Simulation summary

| Compound | Symmetry | Case | Functional | Remark | Result | experiment |
|---|---|---|---|---|---|---|
| Ba2GaGeN | P21/m | - | DFT-r2SCAN | - | bulk modulus 44 GPa | - |
| Ga4GeSb2Se | I-42m | - | DFT-r2SCAN | - | electron DOS mass 0.04 m₀; DOS effective mass md* for holes 1.08 m₀; minimum energy separation to the next conduction band for states near the CBM 1.07 eV; lightest principal electron mass 0.05 m₀; largest principal value of the conduction-band effective mass tensor 0.05 m₀; absolute CBM offset between spin channels 0.00 eV | - |
| Gd3EuS4 | Pmmm, No. 47 | - | DFT-r2SCAN | - | shear modulus G 53 GPa; Young's modulus of elasticity 132 GPa | - |
| TbMn4Si2 | P42/mnm | double counting: fixed, bands: r2scan, kelvin: 600, wavelength: 730 | r2SCAN+DMFT at 600 K with a fixed double counting, paramagnetic, from the conductivity under 0.5 eV | - | DMFT plasma frequency from the optical conductivity below 0.5 eV 3.42 eV | - |
| Bi2AuNi | P-3m1, No. 164 | - | DFT-r2SCAN | - | calculated band gap Eg 0.00 eV | - |
| Ru2Lu2O7 | Fd-3m, No. 227 | - | DFT-r2SCAN | - | calculated smallest valence-to-conduction band separation at the same k-point 0.33 eV; calculated band gap with SOC 0.12 eV | - |
| As4Te3Se3 | R3m | - | r2SCAN+D4 | - | calculated density 5.91 g/cc; formation energy with respect to competing phases 19 meV/atom | - |
| Ag4SiO4 | P4_2/n, No. 86 | - | G0W0 with spin-orbit coupling | - | calculated band gap Eg 2.01 eV | - |
| Nb3K4O10 | I4/mmm, No. 139 | - | DFT-r2SCAN | - | shear modulus G 59 GPa; Young's modulus of elasticity 152 GPa | - |
| RhNiScSi3 | I4/mmm, No. 139 | - | DFT-r2SCAN | - | calculated density 5.42 g/cc; formation energy with respect to competing phases 11 meV/atom; cohesion energy 5.48 eV/atom; D(EF) 0.34 per eV per atom | - |
| Mg2Si | Fm-3m | temperature: 300 | DFT-HSE06 | - | HSE06 BTE lattice thermal conductivity κL in the best-conducting direction at 300 K 11.63 W/m·K; average lattice thermal conductivity without isotope scattering at 300 K from the Boltzmann transport equation using HSE06 12.48 W/m·K; fractional four-phonon scattering rate Γ4/Γ_tot of heat-carrying phonons at 300 K from the HSE06 Boltzmann transport equation (BTE) 7.9 %; HSE06 BTE mean free path Λ50 at 50% thermal conductivity accumulation at 300 K 26.4 nm; κL along a at 300 K (HSE06, BTE) 11.63 W/m·K; κ_lat along the b axis at 300 K from the phonon Boltzmann equation in HSE06 11.63 W/m·K | thermal conductivity = 7.92 W/(m K) (300 K, measured total) |
| Mg3Dy | Fm-3m, No. 225 | - | Meep, on r2SCAN+rVV10 | - | extinction ratio of the wire grid at 365 nm 25.4 dB; WGP transmittance at 365 nm 69 % | - |
| NiNa4O4 | P-1, No. 2 | - | r2SCAN+U | - | calculated density 3.06 g/cc | - |
| Ge2VO6 | C2/c, No. 15 | - | r2SCAN+U, with HSE06's ε∞ | - | highest phonon frequency at Γ with the non-analytical term correction 1002 cm^-1; maximum principal refractive index n_max 1.99 | - |
| HgNa2SiO4 | I-42m, No. 121 | - | DFT-r2SCAN | - | max. k_t² 3.0 %; maximum longitudinal piezoelectric coefficient d33 9.6 pC/N; e33,max 0.57 C m⁻²; maximum e31,f 0.74 C m⁻²; maximum longitudinal piezoelectric voltage coefficient 112.3 mV m/N; highest thin-film figure of merit for energy harvesting (e31,f²/ε) 7.0 GPa | - |
| V4Zn5 | I4/mmm | (100) surface | DFT-r2SCAN | - | surface formation energy 1.79 J/m2 | - |
| Pd5B | P2_1/c, No. 14 | - | r2SCAN, for the best-conducting or the mean polarisation | above a zero of ε1 at 5.35 eV that is too damped to count | lowest plasmon energy for the electric field along the most conductive direction or averaged over directions 22.90 eV | - |
| GaAl4Sb5 | Imm2 | - | Boltzmann equation in r2SCAN | - | off-diagonal share of the lattice thermal conductivity at 300 K from r2SCAN Boltzmann transport 0.43 %; ratio of largest to smallest principal lattice thermal conductivity at 300 K from the phonon Boltzmann equation at the r²SCAN level 1.30; minimum over directions of the lattice thermal conductivity κl at 300 K from r2SCAN Boltzmann transport 32.91 W/m·K; average phonon broadening relative to mode frequency at 300 K from the BTE with the r2SCAN functional 0.30 %; r2SCAN direction-averaged lattice thermal conductivity κL at 300 K 37.8 W/m·K | - |
| Ba2Fe2O5 | P4/mmm | - | Boltzmann equation in r2SCAN+U | without scattering by spins | r2SCAN+U Boltzmann-transport phonon thermal conductivity anisotropy factor (highest/lowest direction) at T = 300 K 1.46; κ_lat along the lowest-conductivity axis (T = 300 K, BTE, r²SCAN+U) 3.88 W/m·K; r2SCAN+U direction-averaged lattice thermal conductivity κL at 300 K 5.07 W/m·K | - |
| SnNbHf2 | Cmcm, No. 63 | - | DFT-r2SCAN | - | average interband ε2 from 800 to 2500 nm 35.1; volume-normalized absorption cross-section of a small spherical particle in water, averaged over λ = 700–1350 nm 5.2 μm² per μm³; volume-normalized absorption cross-section of a small spherical particle in water, averaged over λ = 400–700 nm 11.6 μm² per μm³ | - |
| rutile SnO2 | - | - | r2SCAN with independent particles and HSE06's gap, where absorption reaches 1 per μm | 0.79 eV above the gap | E(α = 1 μm⁻¹) 3.72 eV | - |
| WHg2O4 | C2/c, No. 15 | - | DFT-HSE06 | - | calculated smallest valence-to-conduction band separation at the same k-point 3.14 eV; calculated band gap with SOC 2.99 eV; calculated density 9.17 g/cc; formation energy with respect to competing phases -30 meV/atom | - |
| (111)-oriented Ti2Sc2O7 surface | C2/m, No. 12 | - | r2SCAN+U+rVV10 | - | ionisation energy 6.94 eV | - |
| ordered Mg0.5Hg0.5Se | Pmn2_1, No. 31 | gap: own, wavelength: 589, thickness: 500 | r2SCAN with independent particles and HSEsol's gap, at long wavelengths | - | long-wavelength refractive index (IPA) 2.557; static birefringence Δn (IPA) 0.069 | - |